Computed values

Compound	Space group	System	Functional	Remark	Result	experiment
ScAlN2	P3m1	S_N (next to 3 Al and 1 Sc), site fraction 1/18	r²SCAN	doubtful	net spin moment of the cell 0.000 μB; largest spin moment on one atom 0.000 μB	-
PdNiSi2	Pmn21	-	GGA-PBEsol	without LO-TO splitting	highest zone-center phonon 435 cm⁻¹	-
CuPt-ordered InGaP2	R3m	-	GGA-PBE	-	calculated widest gap near the Fermi level 0.533 eV; calculated gap between filled and empty levels 0.533 eV	band gap 1.85 eV (CuPt-ordered, 298 K, ordered alloy, smallest gap observed)
zinc-blende mercury(II) sulfide	-	-	GGA-PBEsol	-	bulk modulus 60 GPa	HgS (cinnabar, P3121): bulk modulus 19.4 GPa (powder, compressibility data)
Sc3AlN4	Pm-3m	-	HSE03	-	calculated band gap 1.25 eV	-
CdHgS2	Pmm2	As substituting for S (site 2 of 6), 8.33% As	GGA-PBE	-	calculated gap between filled and empty levels 0.000 eV	-
Be2CdZnSe4	Cm	-	r²SCAN	-	hole mass (harmonic mean over directions) 0.402 m_e	-
GeSi5N8	I-4	neutral Vac_N (next to 3 Si), calculated in a cell of 28 atoms	DFT-LDA	doubtful	net spin moment of the cell 0.435 μB; largest spin moment on one atom 0.140 μB	-
Al2B3N5	C2	(100) face, thickness t = 9.4 Å	GGA-PBEsol	-	ionization energy 5.65 eV	-
InTe	I4/mcm	P substituting for Te, under +1% of biaxial strain in the (001) plane, 1 in 16	PET-OMAD-S (machine-learned potential)	-	substitution energy 1.10 eV	-
ScIn2GaO6	R3	neutral In_Ga, relative to the pure elements, supercell of 40 atoms	GGA-PBEsol	-	formation energy 0.74 eV	-
Ti2TaNi2PdGe3	Amm2	-	DFT-LDA	-	calculated band gap 0.00 eV	-